DFT results

Hf4NiGe4 (C2/m) | DFT (PBEsol) | calculated density: 11.64 g/cm³ | formation energy ΔE_cp relative to the most competing phases: 30 meV atom⁻¹ | DOS at E_F: 0.52 per eV per atom
AlPO4 (aluminum orthophosphate) (P21) | hybrid DFT (HSE06) | calculated VBM–CBM gap: 7.3 eV; vs measured: AlPO4 (phase not stated): optical gap = 8.1 eV
YTi2Ir2 (I4/mmm), (101) surface | DFT (r2SCAN) | WF: 3.1 eV
NbIr2 (I41/amd), neutral Ir vacancy, Ir-rich | DFT (r2SCAN) | energy of formation: 2.6 eV
ZrGa (Cmcm) | DFT (r2SCAN) | cell volume per atom: 19 Å3/atom; vs measured: ZrGa (I41/amd): volume = 19.20 Å³/atom (diffraction)
Li4RhIn (P21/m) | DFT (r2SCAN) | bulk modulus B: 44 GPa
TiFe5 (Cmmm) | DFT (r2SCAN) | cell volume per atom: 12 Å3/atom
MgCu2Ga3 (Immm) | DFT (r2SCAN) | bulk modulus B: 89 GPa
Ag2MgGeSe4 (I-4), (101) surface | r2SCAN+rVV10 (remark: may be polar) | surface formation energy: 0.5 J m⁻²
(110)-oriented VFe4Co surface (P4/mmm) | DFT (r2SCAN) | WF: 4.8 eV
Zr3CBi (Pnma) | DFT (r2SCAN) | calculated density: 8.44 g/cm³ | formation energy ΔE_cp relative to the most competing phases: 160 meV atom⁻¹ | cohesive energy per atom: 5.95 eV/atom | DOS at E_F: 0.49 per eV per atom
C4N4Te (P212121) | r2SCAN+rVV10 | lattice energy U_L: 143.9 kJ/mol
Ca3ZnFe12Ti16O48 (P1) | r2SCAN+U | calculated density: 4.74 g/cm³ | formation energy ΔE_cp relative to the most competing phases: 48 meV atom⁻¹
Ca3Ga3Al (C2/m) | DFT (r2SCAN) | total magnetic moment per atom: 0.0 μB/atom
(110)-oriented ThNbGe2 surface (Pnma) | r2SCAN+rVV10 | surface formation energy: 1.6 J m⁻²
Sc5Rh4Si10 (P4/mbm) | DFT (r2SCAN) | shear modulus μ: 64 GPa | Young modulus: 165 GPa
Ni2FeSbO6 (R3) | r2SCAN+U | cell volume per atom: 10 Å3/atom
Cs2ZnSe2 (Ibam) | r2SCAN+rVV10 | heat of formation: -1.3 eV/atom
TiCl (titanium monochloride) (Fm-3m) | DFT (r2SCAN) | largest atom-resolved magnetic moment: 1.90 μB | J_s: 0.00 T | abs(P(E_F)): 0.00 % | FM stabilisation energy against the most favourable competing order: -367.2 meV per magnetic atom
TaMo2O6 (P42/mnm) | DFT (r2SCAN) | calculated density: 7.50 g/cm³ | formation energy ΔE_cp relative to the most competing phases: 56 meV atom⁻¹ | cohesive energy per atom: 6.41 eV/atom | DOS at E_F: 0.04 per eV per atom
Sr3Ir (Cmcm) | optB86b-vdW | heat of formation: -0.2 eV/atom
BaCa2(AsO4)2 (C2/c), non-spin-polarized | r2SCAN+rVV10 | heat of formation: -2.5 eV/atom
CsUF6 (caesium hexafluorouranate(V)) (R-3) | r2SCAN+rVV10 | calculated VBM–CBM gap: 2.1 eV
rutile SnO2 (P42/mnm) | hybrid DFT (HSE06) | heat of formation: -1.7 eV/atom; vs measured: formation enthalpy = -577.6 kJ/mol (298 K)